Simulation summary

Crystal  Symmetry  Case  Theory  Theoretical band gap [eV]  experiment
Sc2GeSiO7  No. 8  -  WC  4.5  -
PbMgSSe  No. 25  -  HSE06  1.2  -
Hf3GeSi2N8  Pm  -  PBEsol  2.0  -
SnSi2  No. 156  -  LDA  0.3  -
LaLuY2O6  No. 156  -  LAK  4.6  -
GaS  -  free-standing 2D crystal  LDA  2.2  -
Sr2FeTeO6  I4/m  -  HSE06  0.0  -
WMo2  P-3m1  +1.2% biaxial strain in the (0001) plane  PBEsol  0.0  -
TaNb2AsO10  Pm  -2% uniaxial strain along [010]  HSE06  1.8  -
WRe3O12  No. 25  -  BLYP  0.0  -
ordered Cd0.5Zn0.5S  No. 156  (0001) in-plane biaxial strain of +1%  HSE06@PBE  2.4  -
InGaAl2Se6  No. 6  +4.5% [001]/[010] shear strain  GW (G0W0 from PBEsol)  1.8  -
ordered Zr0.5Hf0.5O2  No. 123  -  PBE  3.4  -
Li4InVO6  Cm  -0.5% biaxial strain in the (001) plane  GW (G0W0 from PBE)  5.1  -
matlockite (PbFCl)  No. 129  -  RPBE  3.6  band gap 5.2 eV (single crystal, reflection spectroscopy)
Zn3SSeTe  P3m1  -  HSE06  1.3  -
ZrGa2  No. 70  constrained to the ZrSn2 lattice  LDA  0.0  -
MoW4Ge3Si7  No. 8  -  PBE  0.0  -
α-PbO2-type SnO2  No. 60  -  HSE06@PBE  2.6  SnO2 (Pbcn): band gap 3.74 eV (film, optical transmission)
LiAgCl2  No. 166  -  HSE06@PBE  4.3  -
BaHgO2  No. 152  -  HSE06  3.8  -
PtNiSi  No. 216  -  r2SCAN  0.0  PtNiSi (P-62m): band gap 0 eV (metallic, no gap)
ordered InSe0.25S0.75  No. 1  (001) in-plane biaxial strain of -0.75%  HSE06@PBE  1.7  -
Sr2SnTiO6  No. 87  -  GLLB-SC  5.0  -
In2AlN3  No. 164  +2.4% uniaxial deformation along [11-20]  PBE+D3  0.8  -
trigonal Te  P3121  +4.5% shear strain between [1-100] and [0001]  PBE+D3(BJ)  0.0  unstrained Te (P3121): band gap 0.33 eV (0 K)
MgCdZn2S4  No. 156  -  PBE  1.8  -
Cd5SnS5Se  No. 156  under 0.5 GPa  PBEsol0  2.1  -
TiS2  P-3m1  +3% biaxial strain in the (0001) plane, other dimensions held  r2SCAN+rVV10  0.3  TiS2 (P-3m1): band gap 0.3 eV (give or take 0.1, an indirect gap, at an unstated temperature, by angle-resolved photoemission, on a nearly stoichiometric sample)
Be2MnScSi2  No. 164  under 4 GPa  PBE  0.0  -
ordered AlSe0.5S0.5  -  free-standing 2D crystal  PBE0@PBE  3.5  -
YGa2AlP4  Pm  -  PBE  0.9  -